First-principles data

At the optB86b-vdW level, lutetium nickel borocarbide in I4/mmm shows a volume of 10.5 Å³ per atom.
At the r2SCAN+D3 level, L21 Ni2TiSn shows a volume of 13.7 Å³ per atom. In the lab, it shows a volume of 14.11 Å³/atom (diffraction).